First-principles data

DSH run on alpha-lithium oxide finished: computed band gap = 9.0 eV; vs experiment: band gap 8.0 eV
PBE0 run on zinc-blende boron phosphide (No. 216) finished: volume = 12 Å³/atom; vs experiment: volume 11.77 Å³/atom (diffraction)
PET-OMat-S (machine-learned potential) run on HfPtNiZn (F-43m) finished: lowest optical phonon at the zone centre (negative if imaginary) = 95.09 cm⁻¹
HSEsol+SOC run on LiYTe2 (No. 141) finished: elastic Debye temperature = 245.3 K